We ran PBE on lanthanum scandate (LaScO3) in C2/m (at 9 GPa) (remark: doubtful) and found that its m_e* is 1.44 m₀.
When ordered PbHf0.5Ti0.5O3 in P4/mmm (at 4 GPa) is calculated with PBE, the change in cell volume is -2.249 %.
We ran PBEsol on Ge9C in Cm (-1.5% biaxial strain in the (010) plane) and found that its a is 12.58 Å, its b-axis lattice constant is 3.897 Å, its lattice constant c is 9.330 Å, its calculated density is 5.548 g/cm³, its average nearest-neighbor distance is 2.264 Å and its distance from carbon to the closest atom in its first coordination shell is 1.993 Å.
When Tl3AsS3 in R3m (at 1 GPa) is calculated with PBE, the m_e* is 0.37 m₀.
When H2SeO3 in P1 is calculated with PBEsol+D3(BJ), the harmonic average of the effective mass of holes over crystal directions is 3.008 m₀.
When monoclinic zirconia (at 8 GPa) is calculated with rigid-ion Morse (force field), the volume per atom is 11.3 Å³/atom. Measurements on ZrO2 (P21/c) at ambient pressure find a volume of 11.88 Å³/atom (diffraction).
We ran HSE06 on RbKH4N2 in Pm (-1.5% uniaxial strain along [100]) and found that its theoretical minimum vertical band gap is 3.740 eV.
When ordered Hf0.25Zr0.75O2 in P-4m2 (+1.5% biaxial strain in the (001) plane) is calculated with PBE, the m_e* is 0.85 m₀.
We ran PBEsol on the iron cobalt boride Fe3CoB4 in Pm and found that its volume per atom is 7.7 Å³/atom.
We ran MACE-MPA-0 (machine-learned potential) on zirconium silicate (ZrSiO4) in Cmmm and found that its formation enthalpy is -2.97 eV/atom. When ZrSiO4 (zircon, I41/amd) is measured, the formation enthalpy is -2023.8 kJ/mol (298 K).
When the hafnium platinum sulfide HfPtS4 in P2/m (+2% biaxial strain in the (100) plane) is calculated with PET-MAD-S 1.6+D3(BJ) (machine-learned potential), the E(ε) − E(0) is 6.715 meV/atom and the average in-plane stress (tensile positive) is 2.606 GPa.
When Si2GeN4 in P1 (-0.5% uniaxial strain along [010]) is calculated with HSE06@PBE, the theoretical minimum vertical band gap is 5.343 eV.
When the indium iron oxide InFeO3 in R-3c is calculated with PBEsol, the net spin moment is 0.49 μ_B/atom.
When stishovite (SiO2) in P42/mnm (+1.5% uniaxial strain along [110]) is calculated with PBEsol, the minimum optical phonon frequency ω_min at the Γ point (imaginary modes negative) is 219.9 cm-1 and the average ε_∞ is 3.475. Experimentally, unstrained SiO2 (amorphous) has an electronic permittivity of 2.15 (high-frequency dielectric constant).
When the lithium cadmium hydride LiCdH2 in P4/mmm is calculated with SevenNet-l3i5 (machine-learned potential), the volume per atom is 11.1 Å³/atom.
When Mg6Cu16Si7-type Ni16Ta6Ge7 is calculated with PBE, the a is 11.43 Å. Experimentally, it has a = 11.446 Å (Mg6Cu16Si7 type).
When PbZn2GeO6 in R3 is calculated with SevenNet-l3i5 (machine-learned potential), the elastic stiffness c44 is 51.54 GPa, the Voigt-Reuss-Hill Poisson ratio ν_VRH is 0.333, the aggregate compressional wave velocity V_P is 5.717 km/s, the polycrystalline transverse sound velocity is 2.858 km/s and the Θ_D (elastic) is 423.3 K.
We ran PBEsol on germanium carbide (GeC) in P3m1 and found that its elastic stiffness c33 is 452.0 GPa, its elastic stiffness c44 is 131.2 GPa, its Voigt-Reuss-Hill Poisson ratio ν_VRH is 0.178, its hardness (Vickers, empirical estimate) is 23.00 GPa, its aggregate compressional wave velocity V_P is 8.108 km/s and its polycrystalline transverse sound velocity is 5.075 km/s.
When ordered Al1.5Ga0.5BN3 in P1 (on the lattice of Al3InB2N6) is calculated with HSE06, the theoretical electronic band gap is 5.39 eV.
When SrPb3 intermetallic in Pm-3m (-3% biaxial strain in the (001) plane) is calculated with PBEsol, the theoretical electronic band gap is 0.00 eV. In experiments on unstrained SrPb3 (Pm-3m), the band gap is 0 eV (a metal, no gap).
We ran PBEsol on the calcium zirconium tin oxide Ca2ZrSnO6 in P4/mmm and found that its theoretical minimum vertical band gap is 3.165 eV.
When the gold lead sulfide Au2PbS3 in Cc is calculated with optB86b-vdW, the m_e* is 0.35 m₀.
When famatinite-type Cu3SbSe4 (+3% biaxial strain in the (001) plane, other dimensions held) is calculated with PET-OMAD-S (machine-learned potential), the E(ε) − E(0) is 16.31 meV/atom and the average in-plane stress (tensile positive) is 3.656 GPa.
When corundum-type manganese(III) oxide is calculated with WC, the net spin moment is 0.00 μ_B/atom.
When cubic BaF2 in Fm-3m is calculated with LDA (remark: without LO-TO splitting), the ω_max(Γ) is 257 cm-1. Experimentally, it has a highest zone-centre phonon of 240.9 cm⁻¹ (fluorite, single crystal, 300 K, Raman spectroscopy).
When the potassium cadmium arsenide K4CdAs2 in R-3m is calculated with PBEsol, the harmonic average of the effective mass of holes over crystal directions is 1.876 m₀.
We ran PBEsol on Bi2RuTiO6 in R3 and found that its formation enthalpy is -1.61 eV/atom.
We ran PBE on an atomically thin sheet of zirconium vanadium titanium selenide Zr2VTiSe8 (remark: doubtful) and found that its N(E) within ~0.2 eV of E_F is 0.391 states/eV per atom.
We ran MACE-MPA-0 (machine-learned potential) on ordered ZrNiGe0.5Si0.5 in Pmn21 and found that its formation enthalpy is -0.85 eV/atom.
When FeCoPtNi intermetallic in Pm (-2.25% uniaxial strain along [100], other dimensions held) is calculated with r2SCAN, the net spin moment is 1.45 μ_B/atom. Experimentally, unstrained Fe0.25Co0.25Ni0.25Pt0.25 (alloy, Fm-3m) has a saturation moment per atom of 1.456 μB (50 K, isothermal magnetization curve).
When copper (Cu) is calculated with PBE, the aggregate compressional wave velocity V_P is 4.828 km/s, the polycrystalline transverse sound velocity is 2.390 km/s and the Θ_D (elastic) is 348.8 K. Experiment gives it a longitudinal speed of sound of 5010 m/s (298 K, rolled), a transverse speed of sound of 2.325 km/s (polycrystal, 295 K) and a Debye temperature of 315 K (fcc, mean value).
When the indium gallium aluminum arsenide InGaAlAs3 in P3m1 is calculated with r2SCAN, the volume per atom is 24.6 Å³/atom.